Simulation summary

| compound | symmetry | case | expt. | functional | remark | top zone-centre optical mode [cm⁻¹] |
|---|---|---|---|---|---|---|
| Al3NP2 | P-4m2 | -1.5% uniaxial strain along [001] | - | r2SCAN | without LO-TO splitting | 599 |
| tetragonal yttrium orthophosphate | - | - | highest zone-centre phonon 1058 cm⁻¹ (Raman) | r2SCAN | without LO-TO splitting | 1058 |
| SiSe2 | Ibam | at 4 GPa | SiSe2 (bulk chain structure of edge-sharing tetrahedra, Ibam) at ambient pressure: highest zone-centre phonon 515 cm⁻¹ (Raman) | LDA | without LO-TO splitting | 509 |
| LiYSSe | No. 160 | - | - | PBEsol+D3(BJ)+SOC | without LO-TO splitting | 307 |
| magnesium scandium tantalum oxide Mg2ScTaO6 | No. 146 | - | - | MACE-MPA-0 (machine-learned potential) | without LO-TO splitting | 758 |
| SnB2TiSe6 | R-3 | - | - | PBEsol | without LO-TO splitting | 705 |
| R-Nb2O5 | C2/m | - | highest zone-centre phonon 995 cm⁻¹ (N, 298 K) | r2SCAN | without LO-TO splitting | 826 |
| PbGe3 | R3m | - | - | PBEsol | without LO-TO splitting | 255 |
| Hf2CrMn3 intermetallic | No. 166 | [1-100] axis strained uniaxially by -1.5% | - | MACE-MPA-0 (machine-learned potential) | without LO-TO splitting | 341 |
| LiLa2AuO2Se2 | P-4m2 | - | - | PBEsol | without LO-TO splitting | 433 |
| Si3C | No. 12 | - | - | PBEsol | without LO-TO splitting | 699 |
| MgAu6In intermetallic | No. 187 | - | - | PBEsol | without LO-TO splitting | 215 |